stishovite (silica) (under uniaxial strain of +3% in the [110] direction) was studied in PBE0@PBE, where its theoretical direct gap E_g,dir equals 7.955 eV. Measurements on unstrained SiO2 (P42/mnm) find an optical gap of 8.75 eV (single crystal, 290 K, optical absorption threshold).

Within PBE, Mn4N (tetramanganese nitride) (space group Pm-3m) (biaxially strained by +2.4% in the (111) plane, cell otherwise fixed) (remark: doubtful) is found to have a DOS at the Fermi level of 1.141 states/eV per atom, a degree of spin polarisation around E_F of 59.46 % and a maximum atom-resolved spin moment of 3.313 μB. In experiments on unstrained Mn4N (ε, Pm-3m), the ordered moment is 3.53 μB (for Mn, 300 K, corner site Mn I (0,0,0), neutron diffraction).

Within PBE, Hg-1223 (HgBa2Ca2Cu3O8) (-0.5% (001) biaxial strain) (remark: doubtful: the average over energy may be far from the value at the Fermi level itself, and can even change the other way) is found to have an electronic density of states near the Fermi level (within about 0.4 eV) of 0.147 states/eV per atom.

IrCo (space group R-3m) was studied in MACE-MPA-0 (machine-learned potential) (remark: not the ground state), where its atomic volume equals 13.0 Å^3/atom.

Hf2Ni3Si4 (space group Cmce) was studied in PBEsol, where its electronic density of states near the Fermi level (within about 0.4 eV) equals 0.388 states/eV per atom.

Within HSE06@PBE, an ultrathin sheet of GeSe (germanium selenide) (constrained to the GeS lattice) is found to have a VBM depth below vacuum of 3.64 eV.

Within PBE, HfZrS4 (space group Pc) is found to have a mean bond length between the Zr site and its 7 nearest neighbours of 2.625 Å.

Ru4CoPtNi2 (space group P4/mmm) was studied in MACE-MPA-0 (machine-learned potential), where its atomic volume equals 13.1 Å^3/atom.

CdHgZn2S4 (space group Cm) (biaxially strained by -3% in the (100) plane, cell otherwise fixed) was studied in PBEsol, where its mean nearest-neighbour (NN) spacing equals 2.328 Å, its shortest Hg–neighbor distance in the first coordination shell equals 2.453 Å and its longest Hg–neighbour distance in the first coordination sphere equals 2.487 Å.

IrAl3 (space group Pmm2) was studied in BLYP, where its atomic volume equals 15.3 Å^3/atom.

Within PET-OMAD-S+D3(BJ) (machine-learned potential), beta-tin nitride (-1% (0001) biaxial strain) is found to have an atomic volume of 16.1 Å^3/atom.

Ca3ZnF8 (space group Cmmm) (-1.2% (100) biaxial strain) was studied in PBE+U (remark: doubtful: it includes the strain energy of another functional's geometry), where its energy relative to the unstrained structure equals 6.210 meV atom⁻¹.